Calculated properties

compound & space group & case & theory & result & experimental value \\
\hline
double perovskite Ba2LuBiO6 & - & - & DFT (r2SCAN) & calculated direct gap Eg,dir 2.427 eV & - \\
chlorine monofluoride (ClF) & P21/c & 6 GPa & DD-r2SCANH & calculated direct gap Eg,dir 5.152 eV & - \\
KSrRhH6 & F-43m & under biaxial strain of +2% in the (110) plane & DFT (r2SCAN) & calculated direct gap Eg,dir 3.346 eV & - \\
Ag3AuTeSe & R3 & under biaxial strain of +0.8% in the (0001) plane & DFT (r2SCAN) & calculated direct gap Eg,dir 1.059 eV & - \\
Al2SSe2 & Cm & - & hybrid DFT (HSE06) & calculated direct gap Eg,dir 2.304 eV & - \\
BeZnTe2 & Pmc21 & - & rev-vdW-DF2 & calculated direct gap Eg,dir 1.834 eV & - \\
GeTiO4 & Cc & -1% biaxial strain in the (100) plane & HSE12 & calculated direct gap Eg,dir 6.925 eV & - \\
BaBi2O4 & C2/m & under biaxial strain of +1.2% in the (100) plane & r2SCAN+D3(BJ)-ATM & calculated direct gap Eg,dir 3.102 eV & - \\
pyrite-type SnO2 & Pa-3 & - & PBEsol+D3 & calculated direct gap Eg,dir 0.540 eV & SnO2 (P42/mnm): band gap 3.6 eV (300 K, optical) \\
ordered In0.75Al0.25N & Pm & - & DFT (r2SCAN) & calculated direct gap Eg,dir 0.728 eV & - \\
AlIn3P3Sb & Pm & -2.4% uniaxial strain along [100] & TASK & calculated direct gap Eg,dir 1.366 eV & - \\
polar orthorhombic zirconium dioxide & - & shear strain of +1.2% between the [001] and [010] directions & ωB97X & calculated direct gap Eg,dir 10.89 eV & unstrained ZrO2 (monoclinic, P21/c): smallest direct gap 5.3 eV (electron energy loss spectroscopy) \\
Mg6S2Te3Se & P1 & - & HISS & calculated direct gap Eg,dir 3.544 eV & - \\
CeSnO4 & P4/mmm & -3% biaxial strain in the (001) plane & hybrid DFT (HSE06) & calculated direct gap Eg,dir 2.737 eV; strain energy 35.41 meV per atom; half-trace of the in-plane stress tensor (compression negative) -16.41 GPa & - \\
LaLuCu2O2Se2 & P4mm & at the lattice parameters of LaLuCu2O2Te2 & DFT (r2SCAN) & calculated direct gap Eg,dir 0.932 eV & - \\
ordered Ge0.5Si0.5O2 & I41md & -2% [110] uniaxial strain & GW (G0W0@r2SCAN) & calculated direct gap Eg,dir 6.197 eV & - \\
HfSnPtS6 & P3m1 & - & r2SCAN-L & calculated direct gap Eg,dir 1.615 eV & - \\
Ge4SF6 & R3 & at 3 GPa & rVV10 & calculated direct gap Eg,dir 2.905 eV & - \\
cubic Hf3N4 & I-43d & +3% uniaxial strain along [110] & LC-ωPBE & calculated direct gap Eg,dir 6.768 eV & unstrained Hf3N4 (I-43d): band gap 2.05 eV (soft X-ray absorption and emission spectroscopy) \\
Na2YAuI5Br & P1 & - & DFT-PBEsol & calculated direct gap Eg,dir 2.450 eV & - \\
stannite Cu2CdSiTe4 & I-42m & +1.5% biaxial strain in the (001) plane & B3LYP+SOC & calculated direct gap Eg,dir 1.051 eV; strain energy 2.422 meV per atom; half-trace of the in-plane stress tensor (compression negative) 0.859 GPa & - \\
MgPb2SnS4 & C2/m & 3 GPa & hybrid DFT (HSE06) & calculated direct gap Eg,dir 1.097 eV & - \\
KMg2Cd2As3 & R-3m & - & DFT (LDA) & calculated direct gap Eg,dir 0.206 eV & - \\
Ba2ZrGeO6 & Fm-3m & at the lattice parameters of Ba2ZrSnO6 & r2SCAN-L & calculated direct gap Eg,dir 3.149 eV & - \\